Compound & Symmetry & Case & measured & Functional & Remark & Result \\
\hline
ordered SnS0.25Se0.75 & Pm & -1% uniaxial strain along [001] & - & rev-vdW-DF2 & doubtful & harmonic average of the effective mass of holes over crystal directions 0.344 mₑ \\
MgZn5O6 & R3 & +1.5% biaxial strain in the (10-10) plane & - & GGA-PBEsol & - & effective mass of electrons 0.18 mₑ \\
NiClI & - & atomically thin sheet, +0.5% biaxial strain in its plane & - & GGA-PBEsol & doubtful & workfunction 5.90 eV \\
α-B & R-3m & -3% uniaxial strain along [1-100] & B (amorphous): smallest direct gap = 2.08 eV (298 K, onset of direct absorption, tentative assignment, 0.37 um film, optical absorption) & LDA & - & calculated direct gap E_g,dir 1.571 eV \\
trigonal LiNbO3 & - & - & band gap = 4.2 eV (trigonal, single crystal) & HSE06@PBE & - & calculated E_gap 5.45 eV \\
AuI & P42/ncm & - & - & vdW-DF-C09 & - & effective mass of electrons 0.37 mₑ \\
Ba3Mg2Bi3 & P-4m2 & at 6 GPa & - & GGA-PBEsol & doubtful: the average over energy may be far from the value at the Fermi level itself, and can even change the other way & average DOS within approximately ±0.2 eV of the Fermi level 0.383 states/eV per atom \\
YPb2Ge2 & P-3m1 & - & - & r²SCAN & doubtful: it includes the strain energy of another functional's geometry & enthalpy of formation -0.34 eV per atom \\
ordered MoS1.5Se0.5 & - & atomically thin sheet & - & GLLB-SC & - & harmonic average of the effective mass of holes over crystal directions 0.589 mₑ \\
Rb2ThF6 & P-62m & - & - & GGA-PBEsol & - & lowest zone-centre optic mode frequency (negative when imaginary) 46.03 cm⁻¹; direction-averaged optical dielectric constant 2.416; orientationally averaged refractive index in the long-wavelength limit 1.554; birefringence (n_e − n_o) 0.035 \\
ordered Sn0.5Ge0.5 & Imm2 & +2.4% biaxial strain in the (100) plane & - & GFN1-xTB (tight binding) & - & strain energy E_s 6.884 meV/atom; average in-plane stress (tensile positive) 1.851 GPa \\
Na3V5O14 & P31m & - & - & PBE+U & - & average volume per atom 15.1 Å³/atom \\
InNbS3 & - & sheet & - & LDA & doubtful & workfunction 4.50 eV \\
alpha-GeTe & - & - & shear modulus = 20 GPa (resonant ultrasound spectroscopy at room temperature), Young's modulus = 50.9 GPa (resonant ultrasound spectroscopy at room temperature) & PET-MAD-S 1.6 (machine-learned potential) & - & Voigt–Reuss–Hill shear modulus 24.31 GPa; VRH-averaged elastic modulus E 57.82 GPa; second-order elastic constant C11 83.32 GPa; second-order elastic constant C12 14.94 GPa; second-order elastic constant C13 19.30 GPa; second-order elastic constant C33 31.73 GPa \\
HgCdZnTe3 & P3m1 & - & - & RPBE+D3 & doubtful: the gap is so narrow that the bands may be inverted & harmonic average of the effective mass of holes over crystal directions 0.064 mₑ \\
α-GeSe & - & - & - & rev-vdW-DF2 & - & harmonic average of the effective mass of holes over crystal directions 0.322 mₑ \\
RbAgGeF6 & P3m1 & +0.8% uniaxial strain along [0001] & - & GGA-PBE & - & average strain perpendicular to the loading direction -0.124 % \\
AuBiS2 & P3m1 & - & - & PET-OMat-S (machine-learned potential) & - & average volume per atom 28.6 Å³/atom \\
TaSTe & P-6m2 & - & - & rVV10 & - & lowest zone-centre optic mode frequency (negative when imaginary) 18.60 cm⁻¹ \\
A15 Ti3Ir & Pm-3n & -1.6% uniaxial strain along [111] & unstrained Ti3Ir (Pm-3n): volume = 15.71 Å³/atom (diffraction) & GGA-PBE & - & average volume per atom 15.8 Å³/atom \\
orthorhombic SrCuO2 & - & -1.5% biaxial strain in the (001) plane & - & GGA-PBE & - & average DOS within approximately ±0.2 eV of the Fermi level 0.174 states/eV per atom; strain energy E_s 4.229 meV/atom \\
MgCd5S6 & Cm & - & - & GGA-PBE & - & enthalpy of formation -0.79 eV per atom \\
Na2SiO3 & Cmc21 & -1% biaxial strain in the (010) plane & unstrained Na2SiO3 (Cmc21): volume = 12.58 Å³/atom (diffraction) & PET-OMAD-S (machine-learned potential) & - & average volume per atom 12.8 Å³/atom \\
Cd3Hg2Zn2Te7 & R3m & +0.75% biaxial strain in the (0001) plane & - & PW91 & - & strain energy E_s 0.787 meV/atom; average in-plane stress (tensile positive) 0.498 GPa \\